Computed values

SiSe$_{2}$ (silicon diselenide) in No. 164, biaxially strained by +1.5% in the (0001) plane by PBEsol+D3(BJ) → theoretical smallest direct gap 1.200 eV
Ca$_{2}$O$_{3}$Zn in No. 164, in the unit cell of Ca$_{2}$CdO$_{3}$ by LDA → theoretical smallest direct gap 2.589 eV
chalcopyrite copper gallium selenide in No. 122 by HSE06 → theoretical smallest direct gap 1.381 eV; vs experimental value: band gap 1.73 eV (chalcopyrite, low temperature)
BaBi2Sc2O7 in R32 by TASK → theoretical smallest direct gap 5.383 eV
CaF$_{2}$ (calcium fluoride) in No. 136 by PBEsol+U → theoretical smallest direct gap 6.832 eV; vs experimental value: CaF2 (fluorite, Fm-3m): smallest direct gap 11.7 eV (single crystal, Γ15-Γ1 interband transition, above exciton peak, reflection spectra)
C4H9NO4Se in Pc, at 3 GPa by HSE06+D3 → theoretical smallest direct gap 5.096 eV
Cd$_{3}$Te$_{5}$Zn$_{2}$ in No. 8, biaxially strained by +0.8% in the (100) plane by HSE06 (remark: doubtful: the k-mesh, or the interpolation on it, may be too coarse) → theoretical smallest direct gap 1.659 eV; vs experimental value: Zn0.40Cd0.60Te (alloy, F-43m): band gap 1.84 eV (film, 4.5 K, exciton photoluminescence plus binding energy)
Al$_{5}$CsS$_{8}$ in No. 12 by HSE06 → theoretical smallest direct gap 3.372 eV